formula  symmetry  system  functional  remark  result  experiment
CdH5Na3  I4/mcm  -  MACE-MPA-0 (machine-learned potential)  -  formation energy per atom -0.1 eV/atom  -
Pt3SSeTe4  R3  -  rVV10  -  DOS within ~0.4 eV of EF 0.371 states/eV per atom; G_VRH 28.55 GPa; Hill-averaged Young's modulus 72.85 GPa; elastic modulus C11 142.8 GPa; elastic modulus C12 49.35 GPa; elastic modulus C13 34.81 GPa  -
MgCu2In2S5  Cm  +1.5% biaxial strain in the (010) plane  DFT-HSE06  -  theoretical Eg^dir 1.213 eV; E_strained − E_unstrained 3.473 meV per atom; mean in-plane stress σ∥ (positive = tensile) 1.692 GPa  -
ordered In0.75Ga0.25  I4/mmm  -  PET-OMat-S (machine-learned potential)  -  formation energy per atom 0.0 eV/atom  -
F6IrLu  R-3  -  PET-OMat-S (machine-learned potential)  without LO-TO splitting  maximum zone-center phonon frequency (no LO-TO splitting) 632 1/cm  -
orthorhombic O4SnW  -  under biaxial strain of +0.75% in the (100) plane  DFT-HSE06  -  atomic volume 14 Å3/atom  unstrained O4SnW (Pnna): volume 13.65 Å³/atom (diffraction)
CuGaHf  P-6m2  -  DFT-r2SCAN  -  formation energy per atom -0.4 eV/atom  -
Zn2SbTe  P-6m2  -  MACE-MPA-0 (machine-learned potential)  -  formation energy per atom 0.0 eV/atom  -
Br2Cl2K2O2Os  Fmmm  -  MACE-MPA-0+D3(BJ) (machine-learned potential)  -  formation energy per atom -1.4 eV/atom  -
La4P3Se  I4/mmm  -  DFT-PBEsol  -  lowest Γ-point phonon frequency excluding acoustic modes (imaginary reported as negative) 85.80 1/cm; phonon contribution to the basal-plane electrical resistivity at room temperature 23.17 μΩ·cm; phonon-limited resistivity along the c axis at room temperature 26.33 μΩ·cm; e-ph coupling constant 0.197; mean free path le of conduction electrons at room temperature 12.41 nm  -
BaAg2SnS2Se2  C2  -  DD-PBE0  -  theoretical Eg^dir 1.811 eV  -
Cd5S4Se2Zn  Cm  -  DFT-PBEsol  -  formation energy per atom -0.6 eV/atom  -
Ga4Mn  Im-3m  at a pressure of 4 GPa  rSCAN  -  theoretical bandgap 0.0 eV  Ga4Mn (Im-3m) at ambient pressure: band gap 0 eV (a metal, no gap)
CHfZr  P3m1  -  DFT-PBEsol  -  incompressibility 132 GPa  -
AlFe3V2  P4/mmm  -  r²SCAN+rVV10  -  magnetic moment per atom 0.2 μB per atom  -
BrCaClH4O2  Cm  -  AM05  without LO-TO splitting  maximum zone-center phonon frequency (no LO-TO splitting) 3352 1/cm  -
K2MgZnF6  Fm-3m  -  PET-MAD-S 1.6 (machine-learned potential)  -  average lattice thermal conductivity at room temperature 4.260 W/(m K); isotopically pure lattice thermal conductivity κ_pure at room temperature, averaged over x, y and z 4.280 W/(m K)  -
La2NiAs2  I4/mmm  -  MACE-MPA-0 (machine-learned potential)  without LO-TO splitting  maximum zone-center phonon frequency (no LO-TO splitting) 293 1/cm  -
AgAuClI  Cm  -  DFT-PBEsol  -  formation energy per atom -0.2 eV/atom  -
Al4CdY  Immm  -  SevenNet-l3i5 (machine-learned potential)  -  atomic volume 20 Å3/atom  -
BaGa2S2Se2  Cccm  -  DFT-PBEsol  -  formation energy per atom -1.2 eV/atom  -
Lu3N2  R-3m  -  DFT-HSE06  -  formation energy per atom -1.4 eV/atom  -
Al2CO  I-42d  -  DFT-PBEsol  -  incompressibility 160 GPa  -
AlAsGaIn2P3  Cm  -  OFR2  -  formation energy per atom -0.4 eV/atom  -
GeO3Zn  R-3  in the ZnSnO3 lattice  QSGW  -  theoretical Eg^dir 4.126 eV  -
Cl4GaMoO  C2  -  rVV10  -  formation energy per atom -1.3 eV/atom  -
AsTa  I41md  uniaxial [001] strain of +0.5%  SevenNet-0+D3(BJ) (machine-learned potential)  without LO-TO splitting  maximum zone-center phonon frequency (no LO-TO splitting) 227 1/cm  unstrained AsTa (non-centrosymmetric body-centred tetragonal, I41md): highest zone-centre phonon 260.9 cm⁻¹ (single crystal, 300 K, polarized Raman scattering)
GeSn2  P3m1  uniaxial strain ∥ [0001]: +4.5%, transverse dimensions constant  DFT (LDA)  -  theoretical bandgap 0.0 eV  -
N4Ti3  R-3m  -  DFT-PBEsol  without LO-TO splitting  maximum zone-center phonon frequency (no LO-TO splitting) 713 1/cm  -
Cl2MnO2Sr2  I4/mmm  uniaxial [001] strain of +1.6%  PBEsol+SOC  -  magnetic moment per atom 0.7 μB per atom  -
Fr2KScBr2Cl4  I4/mmm  -  PET-MAD-S 1.6 (machine-learned potential)  -  formation energy per atom -2.3 eV/atom  -
AuPSr2  R-3m  -  DFT-r2SCAN  -  reciprocal of the direction-averaged inverse hole effective mass 0.722 m₀; relative total energy (Fm-3m phase taken as zero) 0.00 meV per atom  -